Computed values

formula & symmetry & method & result & measured \\
\hline
NbRuB & Pmma & r2SCAN meta-GGA & shear modulus 147 GPa; Young's modulus 376 GPa & - \\
Au2Bi & Fd-3m & r2SCAN+rVV10 & shear modulus 27 GPa; Young's modulus 74 GPa & - \\
MgHgO2 & R-3m & r2SCAN meta-GGA & electronic permittivity by r2SCAN 4.84 & - \\
ScPd & Pm-3m & r2SCAN meta-GGA & density 7.03 g/cm³; energy above competing phases -66 meV/atom; cohesive energy 4.97 eV/atom; states at Fermi level 0.60 per eV per atom & - \\
Li2BaSnSe4 & Ama2 & HSE06+D3 & calculated band gap 2.81 eV & Li2BaSnSe4 (I-42m): band gap 2.18 eV (powder) \\
Zr2BN (0 1 0) surface & Cmcm & r2SCAN meta-GGA & surface energy 1.53 J/m² & - \\
Er2Cr2C3 (0 0 1) surface & C2/m & learned potential, on a structure that it relaxed and DFT didn't & adsorption energy of CO by a learned potential, on a structure that it relaxed and DFT didn't -2.05 eV & - \\
Zr5Si3N (10-10) surface & P6_3/mcm & r2SCAN meta-GGA & surface energy 2.03 J/m² & - \\